DFT results

formula; space group; case; method; remark; result; experiment
HfWO5; Pmn21; at 16 GPa; DFT (PBE); -; effective mass of electrons 0.61 mₑ; -
thortveitite-type indium disilicate; -; +2.25% (100) biaxial strain; HSE06@PBE; -; calculated lowest direct band-gap energy E_dir 4.168 eV; -
GaBSF4; F-43m; -; SevenNet-0 (machine-learned potential); -; formation energy per atom -1.72 eV per atom; -
WO2F2; Pmc21; +2% biaxial strain in the (100) plane; DFT-LDA; -; "direction-averaged hole mass mh (harmonic mean) 1.727 mₑ; E_strained − E_unstrained 9.706 meV/atom; mean in-plane stress (negative in compression) 3.877 GPa"; -
CrMoN₂; P6₃/mmc; +3.6% (0001) biaxial strain, out-of-plane dimension fixed; r2SCAN meta-GGA; -; calculated band gap 0.00 eV; -
ordered PbS₀.₅Se₀.₅; R3̄m; +2.4% (101̄0) biaxial strain, out-of-plane dimension fixed; DFT (PBE); -; "mean NN distance 3.061 angstrom; shortest Se–X distance (X in the first shell) 3.126 angstrom; largest Se–ligand distance in the first coordination shell 3.155 angstrom"; -
TiTaO₄; P4̄m2; -; DFT (PBEsol); -; "crystallographic density Dx 8.065 g/cc; mean NN distance 1.972 angstrom; unit cell dimension a 3.455 angstrom; unit cell dimension c 5.052 angstrom; mean Ti-site bond distance (CN = 4) 1.983 angstrom"; -
KRbInAgCl₆; F4̄3m; -; DFT (PBEsol); -; formation energy per atom -1.38 eV per atom; -
TiRuO₄; P2₁/c; -; DFT (PBEsol); -; formation energy per atom -1.93 eV per atom; -
ordered GaSe₀.₅S₀.₅; -; 2D sheet, biaxial strain ε∥ = +1.5%; HSE06@PBE; doubtful; electron affinity χ 3.51 eV; -
ferroelectric LiTaO3; R3c; -0.5% biaxial strain in the (0001) plane; PET-MAD-S 1.6 (machine-learned potential); -; V/N 10.4 Å3/atom; unstrained LiTaO3 (R3c): volume = 10.57 Å³/atom (293 K, diffraction)
gold(I) iodide; -; 2D sheet; r2SCAN meta-GGA; -; calculated lowest direct band-gap energy E_dir 2.672 eV; -
ordered MoSe₁.₅Te₀.₅; P3m1; -1.5% strain applied along the [0001] axis; HSE06@PBE; -; calculated lowest direct band-gap energy E_dir 1.665 eV; MoSe1.5Te0.5 (alloy, P63/mmc): optical gap = 1.42 eV (1 layer, photoluminescence peak)
WReSe₄; Pm; -; optB88-vdW; -; calculated band gap 0.00 eV; -
BaFe₃Mn₄O₁₂; Im3̄; -; PBE+U; -; V/N 10.9 Å3/atom; -
Hf4AlSiC2; Pm; at 20 GPa; DFT (PBEsol); -; "unit cell dimension a 4.858 angstrom; length of lattice vector b 3.143 angstrom; unit cell dimension c 7.372 angstrom; crystallographic density Dx 11.83 g/cc; mean NN distance 2.232 angstrom; average distance from the Hf site to the atoms in its nearest-neighbour shell 2.262 angstrom"; -
tin; Immm; -; rVV10; -; V/N 28.9 Å3/atom; Sn (I41/amd): volume = 27.06 Å³/atom (298 K, diffraction)
Pt₃PdGe₂Si₂; Pm; -0.8% strain applied along the [100] axis; rev-vdW-DF2; -; density of states within about 0.2 eV of the Fermi energy 0.255 states/eV per atom; -
LuNbO4; Cmmm; -; DFT (PBE); -; "direction-averaged hole mass mh (harmonic mean) 2.244 mₑ; isotropic shear modulus μ (Hill approximation) 86.11 GPa; aggregate Young's modulus Y (VRH) 222.9 GPa"; -
Ga₂AlSb₃; Pm; -; HSE06@PBE; -; calculated band gap 0.94 eV; -
B2AsSb; P3m1; -0.8% biaxial strain in the (0001) plane; DFT (PBEsol); -; lowest zone-center optical phonon frequency (negative if imaginary) 104.8 cm^-1; -
NiAs-type manganese selenide; -; -2% (0001) biaxial strain; PET-OMat-S (machine-learned potential); -; "E_strained − E_unstrained 3.373 meV/atom; mean in-plane stress (negative in compression) -1.279 GPa"; -
zinc-blende Si₀.₅Ge₀.₅; F4̄3m; -; optB88-vdW; -; "polycrystalline longitudinal sound velocity 6.214 km s⁻¹; speed of sound (shear waves, polycrystal) 3.851 km s⁻¹; Debye temperature from elastic constants 450.0 K"; -
LaIr₃Pb₂; P6/mmm; -; optB86b-vdW; -; formation energy per atom 0.02 eV per atom; -
zirconium silicate; Cmmm; -; PBE0; -; calculated lowest direct band-gap energy E_dir 3.788 eV; -
BaSr₂Co₃O₆; C2; -; DFT-LDA; -; "spin polarization P close to the Fermi level -59.61 %; highest spin moment of any atom 2.293 Bohr magnetons"; -
ordered CdSe₀.₅Te₀.₅; R3̄m; -; r²SCAN+rVV10; -; V/N 25.1 Å3/atom; -
ordered Cd₀.₅Zn₀.₅S; Cm; uniaxial ε_[001] = +1%, ε⊥ = 0; DFT-LDA; -; effective mass of electrons 0.14 mₑ; -
TaVN2; P-6; -; DFT (PBEsol); -; density of states within about 0.4 eV of the Fermi energy 0.242 states/eV per atom; -
Al3As3N8; Pm; -; SevenNet-l3i5 (machine-learned potential); without LO-TO splitting; ω_max(Γ) 940 cm^-1; -
GaNbO4; Cmmm; +1.5% biaxial strain in the (001) plane; DFT (PBE); -; "largest O–ligand distance in the first coordination shell 2.144 angstrom; strain component in the direction normal to (001) -0.706 %"; -
CuCr₂Se₂O₁₀; C2/m; -; r2SCAN meta-GGA; -; highest spin moment of any atom 2.600 Bohr magnetons; -